Computed values

BaZrN2 [P4/nmm]
functional: DFT-PBEsol
volume: 17.8 Å³ per atom

cinnabar-type HgSe
functional: rev-vdW-DF2
volume: 26.5 Å³ per atom
observed: HgSe (F-43m): volume = 28.15 Å³/atom (diffraction)

C6N6O3 [P21], +1.5% biaxial strain parallel to (001)
functional: r2SCAN+rVV10
volume: 12.7 Å³ per atom

Ni4In2SnSb [Pm], cell parameters taken from Cu4In2SnSb
functional: HSEsol
calculated band gap: 0.00 eV